We ran PET-OMat-S (machine-learned potential) on Al₂CuNi (Imm2) and found that its average volume per atom is 13.0 Å³/atom.
We ran PBEsol on a two-dimensional structure of scandium(III) telluride and found that its electron affinity is 4.82 eV.
When Co₄NiSi₁₀ (C2/m) (-3.6% strain along [010], no Poisson relaxation) is calculated with optB88-vdW, the near-Fermi-level density of states (DOS, window half-width ≈ 0.4 eV) is 0.284 states/eV per atom, the energy difference ΔE with respect to the unstrained lattice is 14.73 meV per atom and the tension-positive uniaxial stress is -10.31 GPa.
When rutile hafnium oxide (at a pressure of 6 GPa) is calculated with SCAN, the average volume per atom is 12.0 Å³/atom. When HfO2 (P21/c) at ambient pressure is measured, the volume is 11.53 Å³/atom (diffraction).